Formula, Space group, System, Method, Volume [Å³ per atom], expt.
V4CN3, "P3m1, #156", -, optB88-vdW, 11.0, -
cubic BaZrO3, -, at p = 1.5 GPa, MACE-MPA-0 (machine-learned potential), 15.3, BaZrO3 (Pm-3m) at ambient pressure: volume 14.73 Å³/atom (diffraction)
InGaBP3, "P3m1, #156", -, GGA-PBEsol, 18.8, -
SiGe, "Pmma, #51", -, GGA-PBEsol, 21.4, -